Relaxed structures from a DFT study of interstitial Pd in PbS (Fm-3m)

They can include metastable forms and reference structures, such as a clean host or a free molecule. Learned potentials proposed many of the starting structures, and made any amorphous part.

A periodic cell (Pb64PdS64), relaxed in r2SCAN+rVV10:
129
Lattice="-11.8838 0 11.8838 0 11.8838 11.8838 -11.8838 11.8838 0" pbc="T T T"
Pb -8.867 8.947 0.108
Pb -5.852 3.04 3.009
S -2.936 2.989 2.999
Pb -8.869 6.026 3.027
S -5.9 5.974 3.004
Pb -11.863 8.936 3.021
S -8.892 8.947 3.032
Pb -14.817 11.9 2.994
S -11.872 11.892 2.989
S -8.887 11.864 5.934
Pb -8.877 3.036 5.97
S -5.904 2.96 5.97
S -2.94 5.941 5.976
Pb -11.841 5.954 5.979
S -8.883 5.988 5.966
Pb -5.898 5.953 5.98
Pb -14.814 8.916 5.983
S -11.877 8.918 5.973
Pb -8.863 8.925 5.975
S -5.921 8.908 5.982
S -14.839 11.888 5.958
Pb -11.871 11.879 5.96
Pb -14.827 14.846 5.972
S -11.855 14.843 5.966
Pb -8.87 14.788 5.957
Pb -11.867 17.81 5.981
Pb -11.836 2.973 8.938
S -11.847 5.946 8.947
Pb -8.876 5.945 8.949
S -5.903 5.946 8.947
Pb -11.843 8.918 8.941
S -8.893 8.92 8.902
Pb -5.897 8.92 8.946
S -17.788 11.889 8.913
Pb -14.833 11.889 8.926
S -11.851 11.887 8.911
Pb -8.873 11.877 8.868
S -5.901 11.889 8.909
Pb -17.793 14.851 8.936
S -14.823 14.862 8.942
Pb -11.863 14.86 8.939
S -8.877 2.983 8.951
Pb -14.802 5.948 8.953
Pb -17.732 8.926 9.008
S -14.825 8.919 8.956
S -2.946 8.919 8.955
Pb -20.764 11.887 8.998
S -8.876 14.871 8.956
Pb -14.815 17.831 8.952
S -11.842 17.825 8.953
Pb -8.873 17.772 9.013
Pb -11.866 20.8 8.976
Pb -8.875 8.927 11.849
S -8.872 11.874 11.755
Pb -14.802 2.988 11.912
S -11.845 2.985 11.91
S -8.874 5.939 11.898
Pb -17.758 5.963 11.929
S -14.811 5.955 11.916
Pb -11.831 5.962 11.925
S -17.788 8.927 11.938
Pb -14.797 8.931 11.94
S -11.856 8.933 11.908
S -5.904 8.928 11.926
Pb -23.73 11.897 11.915
S -20.762 11.894 11.94
Pb -17.786 11.898 11.918
S -14.823 11.897 11.896
Pb -11.869 11.902 11.888
Pb -5.855 11.894 11.856
S -2.934 11.898 11.899
Pb -20.76 14.868 11.912
S -17.789 14.87 11.911
Pb -14.818 14.869 11.914
S -11.844 14.879 11.904
Pb -8.877 14.93 11.857
S -5.905 14.877 11.907
Pb -17.789 17.847 11.932
S -14.821 17.838 11.915
Pb -11.864 17.845 11.922
S -8.874 17.826 11.898
Pb -14.825 20.81 11.937
S -11.854 20.815 11.933
Pb -8.763 12.265 14.524
S -8.877 8.773 14.723
S -11.87 11.942 14.83
S -5.903 11.939 14.832
S -11.854 5.947 14.892
Pb -14.799 5.977 14.896
Pb -17.763 8.939 14.906
S -14.826 8.932 14.896
Pb -11.776 8.971 14.936
Pb -5.967 8.95 14.915
Pb -20.763 11.887 14.889
S -17.797 11.902 14.861
Pb -14.785 11.906 14.877
S -20.766 14.816 14.889
Pb -23.728 14.86 14.884
Pb -17.783 14.86 14.887
S -14.824 14.875 14.883
Pb -11.87 14.894 14.883
S -8.875 15.028 14.908
Pb -20.76 17.774 14.893
S -17.783 17.85 14.889
Pb -14.827 17.853 14.892
S -11.851 17.858 14.889
S -14.84 20.813 14.892
Pd -9.168 10.392 16.364
Pb -11.786 11.849 17.816
Pb -17.77 11.877 17.838
S -14.822 11.884 17.842
Pb -5.969 11.866 17.834
S -11.855 14.863 17.849
S -20.753 17.678 17.836
Pb -14.781 8.912 17.875
S -11.877 8.876 17.905
S -17.784 14.84 17.855
Pb -14.801 14.839 17.854
Pb -17.729 17.775 17.86
S -14.817 17.825 17.859
S -17.791 20.761 17.908
S -8.884 12.032 17.998
Pb -20.634 20.433 18.231
Pb -14.805 11.888 20.801
S -11.854 11.884 20.818
Pb -17.765 14.854 20.823
S -14.815 14.864 20.828
S -17.789 17.823 20.838
S -20.763 20.823 20.991

A periodic cell (Pb64PdS64, charge +1, atomic moments summing to 0.8 μB), relaxed in r2SCAN+rVV10 with forces of up to 0.11 eV/Å left:
129
Lattice="-11.8838 0 11.8838 0 11.8838 11.8838 -11.8838 11.8838 0" pbc="T T T"
Pb -2.987 2.979 0.034
Pb -8.924 8.927 0.008
Pb -8.849 5.912 2.96
Pb -2.988 5.935 2.985
Pb -11.831 8.897 2.984
S -8.889 8.915 2.98
Pb -14.743 11.824 3
S -11.842 11.882 2.992
S -2.953 2.915 3.054
S -5.928 6.093 3.143
Pb -5.746 2.613 3.362
Pb -11.834 5.937 5.941
S -2.939 5.94 5.936
Pb -8.917 2.962 5.971
S -5.9 2.964 6.048
S -8.887 5.937 5.955
Pb -5.916 5.941 6.021
Pb -14.79 8.906 5.958
S -11.844 8.913 5.957
Pb -8.871 8.91 5.953
S -5.907 8.911 5.953
Pb -17.788 11.816 6.031
S -14.819 11.872 5.973
Pb -11.828 11.881 5.969
S -8.873 11.882 5.962
Pb -14.741 14.852 6.032
S -11.842 14.854 5.964
Pb -11.856 2.974 8.945
S -8.883 2.979 8.938
Pb -14.751 5.949 8.877
S -11.846 5.947 8.921
Pb -8.883 5.946 8.932
S -14.819 8.928 8.922
Pb -11.83 8.923 8.927
S -8.873 8.917 8.925
Pb -5.91 8.921 8.929
S -2.939 8.919 8.931
Pb -17.793 8.988 8.863
Pb -20.786 11.892 8.936
S -17.79 11.892 8.935
Pb -14.789 11.895 8.944
S -11.843 11.889 8.934
Pb -8.868 11.892 8.937
S -5.906 11.889 8.934
Pb -11.832 14.864 8.948
S -8.888 14.864 8.922
Pb -14.818 17.833 8.945
S -11.858 17.83 8.919
Pb -8.925 17.836 8.916
S -5.913 5.945 8.986
Pb -17.793 14.875 8.997
S -14.828 14.863 8.963
Pb -17.658 6.301 11.539
S -14.845 5.997 11.842
S -5.929 14.698 11.754
S -11.882 2.978 11.906
S -8.912 5.939 11.897
Pb -11.842 5.951 11.891
S -11.842 8.918 11.898
Pb -8.88 8.911 11.901
S -5.911 8.854 11.896
S -17.784 8.986 11.891
Pb -14.747 8.971 11.903
Pb -5.911 11.822 11.91
Pb -23.74 11.894 11.905
S -20.764 11.903 11.904
Pb -17.789 11.948 11.918
S -14.827 11.91 11.909
Pb -11.832 11.9 11.91
S -8.887 11.882 11.907
S -2.938 11.902 11.908
S -17.812 14.838 11.887
Pb -20.798 14.86 11.905
Pb -14.793 14.87 11.925
S -11.853 14.861 11.907
Pb -8.846 14.884 11.932
Pb -17.792 17.827 11.903
S -14.853 17.836 11.89
Pb -11.821 17.839 11.894
S -8.918 17.867 11.854
Pb -14.815 20.789 11.902
S -11.856 20.805 11.897
Pd -6.164 16.339 13.39
S -11.88 5.94 14.863
S -14.824 8.896 14.873
Pb -11.855 8.902 14.873
S -8.882 8.906 14.866
Pb -17.797 8.974 14.873
S -5.9 11.811 14.882
Pb -20.762 11.883 14.875
S -17.795 11.944 14.878
Pb -14.813 11.892 14.884
S -11.855 11.878 14.876
Pb -8.917 11.877 14.881
S -14.86 14.847 14.887
Pb -11.817 14.845 14.891
S -8.922 14.825 14.906
Pb -23.724 14.851 14.883
S -20.8 14.859 14.865
Pb -17.788 14.857 14.879
Pb -20.802 17.826 14.871
S -17.811 17.843 14.887
Pb -14.797 17.81 14.864
S -11.852 17.822 14.864
Pb -17.788 20.734 14.865
S -14.825 20.771 14.871
Pb -14.822 8.905 17.842
S -11.853 8.912 17.84
S -14.821 11.883 17.849
Pb -20.761 14.856 17.843
S -17.798 14.857 17.786
Pb -14.811 14.851 17.845
Pb -23.74 17.825 17.834
S -20.76 17.825 17.819
Pb -17.784 17.809 17.778
S -14.824 17.823 17.814
Pb -20.784 20.791 17.835
S -17.79 20.791 17.836
Pb -17.79 11.879 17.854
Pb -11.848 11.881 17.85
S -8.873 11.877 17.851
S -11.856 14.852 17.85
S -17.789 17.838 20.732
Pb -14.821 11.893 20.831
S -11.854 11.889 20.817
Pb -17.793 14.858 20.759
S -14.826 14.862 20.834
Pb -23.737 20.803 20.814
S -20.759 20.808 20.803

A periodic cell (Pb27PdS27, charge +2), relaxed in HSE06:
55
Lattice="8.9129 0 -8.9129 0 8.9129 -8.9129 8.9129 8.9129 0" pbc="T T T"
S 11.724 11.928 -15.001
Pb 8.926 6.083 -14.858
S 14.893 14.894 -14.891
S 8.932 8.972 -14.847
Pb 11.871 8.962 -14.847
Pb 11.898 14.883 -14.832
Pb 14.829 17.795 -14.845
Pd 13.364 11.962 -13.364
Pb 8.956 3.017 -11.866
Pb 5.929 5.979 -11.889
S 8.89 5.968 -11.875
Pb 11.895 6.051 -11.888
Pb 8.875 8.852 -11.872
S 5.916 8.969 -11.897
Pb 14.828 8.97 -11.89
S 8.941 11.926 -11.861
Pb 11.881 17.803 -11.897
S 11.826 8.988 -11.821
S 11.824 14.876 -11.824
S 15.002 11.938 -11.724
Pb 11.532 11.918 -11.532
Pb 11.865 3.014 -8.956
Pb 8.899 0.03 -8.914
Pb 5.945 3.015 -8.857
S 8.906 3.016 -8.904
S 5.936 5.964 -8.915
Pb 8.909 5.998 -8.903
S 11.875 5.967 -8.893
Pb 2.955 6.088 -8.879
Pb 14.863 6.087 -8.917
Pb 5.942 8.847 -8.945
Pb 11.855 8.848 -8.892
S 2.965 8.975 -8.887
S 8.91 8.972 -8.904
S 14.853 8.973 -8.923
S 5.95 11.922 -8.87
Pb 8.904 11.927 -8.905
S 11.862 11.929 -8.941
S 8.904 14.885 -8.905
Pb 6.282 11.864 -6.281
Pb 8.928 8.843 -5.959
S 6 8.997 -5.992
Pb 3.014 3.006 -5.883
Pb 8.855 3.012 -5.947
S 2.983 5.982 -5.913
Pb 5.925 6.039 -5.918
S 8.915 5.961 -5.935
S 11.905 8.955 -5.912
S 8.873 11.925 -5.949
S 5.824 3.039 -5.826
S 3.075 3.019 -3.073
Pb 5.884 3.021 -3.016
S 5.912 5.997 -2.981
S 8.894 8.978 -2.959
Pb 8.888 6.091 -2.948

A periodic cell (Pb27PdS27, charge +1, net moment 1 μB), relaxed in HSE06:
55
Lattice="8.9129 0 -8.9129 0 8.9129 -8.9129 8.9129 8.9129 0" pbc="T T T"
S 11.736 11.947 -15.003
Pb 8.919 6.021 -14.876
Pb 11.872 8.958 -14.868
S 14.896 14.951 -14.872
Pb 14.84 17.785 -14.874
S 8.957 8.943 -14.845
Pb 11.901 14.844 -14.837
Pd 13.374 12.156 -13.364
S 8.927 5.966 -11.872
Pb 11.88 5.973 -11.906
Pb 8.85 8.835 -11.892
S 5.929 8.963 -11.9
Pb 14.83 8.959 -11.905
S 8.873 11.908 -11.863
Pb 14.806 14.85 -11.93
Pb 11.864 17.784 -11.901
S 11.835 8.961 -11.802
S 11.87 14.949 -11.843
S 15.015 11.955 -11.726
Pb 11.535 11.739 -11.539
Pb 5.934 8.834 -8.975
S 5.964 11.908 -8.953
Pb 5.934 2.988 -8.87
S 8.923 3.006 -8.904
Pb 8.899 5.947 -8.926
Pb 2.951 6.02 -8.908
S 5.956 5.966 -8.902
S 11.897 5.962 -8.899
Pb 14.85 6.021 -8.945
Pb 11.858 8.829 -8.877
S 2.982 8.94 -8.87
S 8.927 8.945 -8.9
S 14.873 8.944 -8.929
Pb 17.807 8.928 -8.931
Pb 8.906 11.896 -8.92
S 11.876 11.906 -8.87
S 8.926 14.884 -8.902
Pb 6.289 11.743 -6.29
Pb 8.948 8.83 -5.969
S 6.025 8.964 -5.993
S 8.957 11.909 -5.95
Pb 3.029 2.978 -5.884
Pb 8.867 2.989 -5.945
S 5.883 3.059 -5.878
S 2.991 6.011 -5.923
Pb 5.921 5.974 -5.944
S 8.927 5.962 -5.931
S 11.925 8.953 -5.902
Pb 0.044 2.987 -2.979
Pb 5.877 2.979 -3.037
S 3.037 3.058 -3.03
S 5.948 6.025 -2.968
Pb 8.881 6.019 -2.975
S 8.899 8.944 -2.955
Pb 2.968 2.99 -0.047

A periodic cell (Pb27PdS27), relaxed in HSE06:
55
Lattice="8.9129 0 -8.9129 0 8.9129 -8.9129 8.9129 8.9129 0" pbc="T T T"
Pb 9.294 8.935 -17.446
Pb 11.888 14.839 -14.853
S 14.867 14.839 -14.854
Pb 5.938 8.897 -14.791
Pb 8.916 11.94 -14.793
S 11.894 11.86 -14.846
S 8.92 8.898 -14.727
S 8.908 5.881 -11.852
Pb 3.034 8.897 -11.886
S 11.776 8.905 -11.87
Pb 5.95 11.893 -11.875
S 8.903 11.904 -11.851
Pb 11.844 11.933 -11.871
S 14.811 11.879 -11.93
S 11.887 14.839 -11.873
Pb 14.857 14.817 -11.88
S 5.986 8.888 -11.841
Pb 8.893 8.9 -11.846
Pb 17.787 11.794 -11.83
S 5.971 5.884 -8.92
Pb 8.919 5.913 -8.911
S 11.911 5.924 -8.899
S 3.098 8.898 -8.91
Pb 5.98 8.9 -8.931
S 8.889 8.88 -8.935
Pb 11.839 8.903 -8.895
Pb 14.911 11.795 -8.949
Pb 3.033 11.939 -8.91
S 5.974 11.909 -8.927
Pb 8.926 11.898 -8.904
S 11.91 11.873 -8.902
Pb 11.935 14.785 -8.915
S 8.978 2.966 -8.845
S 14.715 8.898 -8.755
S 8.976 14.805 -8.847
S 5.958 8.906 -6.051
S 5.95 2.967 -5.953
Pb 5.951 5.868 -5.987
Pb 8.931 8.902 -5.988
Pb 5.955 11.934 -5.983
Pb 2.981 2.965 -5.934
S 2.985 5.935 -5.931
S 8.929 5.922 -5.912
Pb 2.979 8.902 -5.932
S 11.894 8.898 -5.934
S 8.926 11.873 -5.915
Pb 8.912 14.783 -5.892
Pb 5.579 8.911 -3.336
S 9.071 8.892 -3.109
S 2.963 2.963 -2.964
Pb 2.927 5.869 -2.963
S 5.906 5.895 -3.012
Pb 8.866 6.005 -2.918
Pd 7.435 8.859 -1.476
Pb 6.002 6.008 -0.049

A periodic cell (Pb27PdS27, charge +2), relaxed in DD-RSH-CAM:
55
Lattice="8.9129 0 -8.9129 0 8.9129 -8.9129 8.9129 8.9129 0" pbc="T T T"
S 11.723 11.928 -15.002
Pb 8.93 6.077 -14.855
S 14.894 14.886 -14.892
S 8.931 8.975 -14.847
Pb 11.872 8.964 -14.847
Pb 11.897 14.88 -14.834
Pb 14.831 17.796 -14.847
Pd 13.364 11.961 -13.363
Pb 8.959 3.018 -11.869
Pb 5.93 5.977 -11.888
S 8.891 5.965 -11.874
Pb 11.893 6.052 -11.885
Pb 8.872 8.859 -11.874
S 5.915 8.972 -11.899
Pb 14.827 8.973 -11.89
S 8.913 11.926 -11.861
Pb 11.879 17.804 -11.896
S 11.825 8.991 -11.82
S 11.824 14.871 -11.823
S 15.003 11.938 -11.723
Pb 11.528 11.918 -11.529
Pb 11.867 3.015 -8.959
Pb 8.898 0.03 -8.914
Pb 5.944 3.014 -8.854
S 8.906 3.017 -8.905
S 5.936 5.96 -8.915
Pb 8.909 5.999 -8.902
S 11.875 5.963 -8.893
Pb 2.958 6.081 -8.875
Pb 14.861 6.08 -8.921
Pb 5.94 8.854 -8.948
Pb 11.857 8.855 -8.889
S 2.965 8.979 -8.887
S 8.91 8.977 -8.905
S 14.852 8.977 -8.922
S 5.95 11.923 -8.897
Pb 8.905 11.928 -8.905
S 11.863 11.929 -8.914
S 8.905 14.881 -8.905
Pb 6.285 11.869 -6.284
Pb 8.931 8.849 -5.957
S 5.999 9 -5.993
Pb 3.009 3.006 -5.888
Pb 8.852 3.011 -5.945
S 2.984 5.977 -5.912
Pb 5.927 6.04 -5.919
S 8.915 5.957 -5.935
S 11.906 8.958 -5.911
S 8.9 11.925 -5.949
S 5.831 3.037 -5.833
S 3.068 3.018 -3.066
Pb 5.889 3.021 -3.011
S 5.911 5.992 -2.982
Pb 8.885 6.084 -2.95
S 8.894 8.982 -2.96

A periodic cell (Pb27PdS27, charge +1, net moment 1 μB), relaxed in DD-RSH-CAM:
55
Lattice="8.9129 0 -8.9129 0 8.9129 -8.9129 8.9129 8.9129 0" pbc="T T T"
S 11.735 11.949 -15.003
Pb 8.92 6.016 -14.875
Pb 11.873 8.959 -14.867
S 14.897 14.941 -14.874
Pb 14.841 17.786 -14.875
S 8.957 8.944 -14.845
Pb 11.897 14.847 -14.841
Pd 13.374 12.154 -13.363
S 8.926 5.964 -11.871
Pb 11.88 5.975 -11.906
Pb 8.85 8.84 -11.893
S 5.928 8.963 -11.901
Pb 14.83 8.961 -11.906
S 8.863 11.91 -11.863
Pb 14.811 14.854 -11.926
Pb 11.863 17.786 -11.899
S 11.836 8.959 -11.803
S 11.869 14.94 -11.841
S 15.016 11.957 -11.725
Pb 11.535 11.747 -11.539
Pb 5.933 8.84 -8.976
S 5.964 11.91 -8.963
Pb 5.934 2.987 -8.871
S 8.922 3.007 -8.904
Pb 2.952 6.015 -8.906
S 5.956 5.963 -8.903
Pb 8.9 5.95 -8.925
S 11.896 5.959 -8.898
Pb 14.85 6.017 -8.945
Pb 11.859 8.836 -8.877
S 2.982 8.94 -8.871
S 8.927 8.947 -8.901
S 14.872 8.944 -8.929
Pb 17.807 8.926 -8.931
Pb 8.906 11.896 -8.92
S 11.877 11.907 -8.86
S 8.926 14.882 -8.902
Pb 6.289 11.751 -6.29
Pb 8.948 8.836 -5.968
S 6.024 8.963 -5.992
S 8.967 11.91 -5.95
Pb 3.026 2.979 -5.886
Pb 8.866 2.987 -5.945
S 5.887 3.055 -5.883
S 2.991 6.009 -5.922
Pb 5.921 5.977 -5.944
S 8.928 5.96 -5.931
S 11.925 8.953 -5.902
Pb 0.044 2.986 -2.979
Pb 5.878 2.98 -3.035
S 3.033 3.054 -3.025
S 5.947 6.022 -2.969
Pb 8.88 6.014 -2.975
S 8.899 8.945 -2.956
Pb 2.967 2.987 -0.047

A periodic cell (Pb27PdS27), relaxed in DD-RSH-CAM:
55
Lattice="8.9129 0 -8.9129 0 8.9129 -8.9129 8.9129 8.9129 0" pbc="T T T"
Pb 9.293 8.934 -17.448
Pb 11.888 14.839 -14.853
S 14.866 14.839 -14.854
Pb 5.937 8.897 -14.792
Pb 8.916 11.936 -14.794
S 11.894 11.859 -14.846
S 8.918 8.898 -14.725
S 8.908 5.88 -11.852
Pb 3.033 8.897 -11.887
S 11.774 8.905 -11.869
Pb 5.95 11.893 -11.876
S 8.903 11.905 -11.85
Pb 11.844 11.93 -11.87
S 14.811 11.875 -11.93
S 11.887 14.839 -11.874
Pb 14.857 14.817 -11.881
S 5.986 8.889 -11.842
Pb 8.893 8.9 -11.846
S 5.971 5.884 -8.921
Pb 8.92 5.913 -8.91
S 11.911 5.924 -8.898
S 3.1 8.897 -8.912
Pb 5.981 8.9 -8.931
S 8.89 8.88 -8.934
Pb 11.839 8.903 -8.894
Pb 14.909 11.797 -8.947
Pb 3.033 11.935 -8.911
S 5.974 11.91 -8.927
Pb 8.926 11.897 -8.904
S 11.91 11.873 -8.901
Pb 11.935 14.788 -8.915
S 8.977 2.963 -8.846
S 14.715 8.898 -8.756
S 8.976 14.809 -8.847
S 5.96 8.906 -6.053
S 5.95 2.967 -5.953
Pb 5.952 5.872 -5.986
Pb 8.932 8.902 -5.988
Pb 5.956 11.93 -5.983
Pb 2.981 2.965 -5.934
S 2.985 5.936 -5.931
S 8.93 5.922 -5.913
Pb 2.979 8.902 -5.933
S 11.893 8.898 -5.934
S 8.927 11.873 -5.915
Pb 8.912 14.786 -5.893
Pb 5.58 8.909 -3.335
S 9.07 8.892 -3.108
S 2.963 2.963 -2.965
Pb 2.928 5.872 -2.962
S 5.906 5.899 -3.012
Pb 8.868 6.003 -2.921
Pb 8.876 11.796 -2.919
Pd 7.435 8.861 -1.476
Pb 5.999 6.006 -0.046
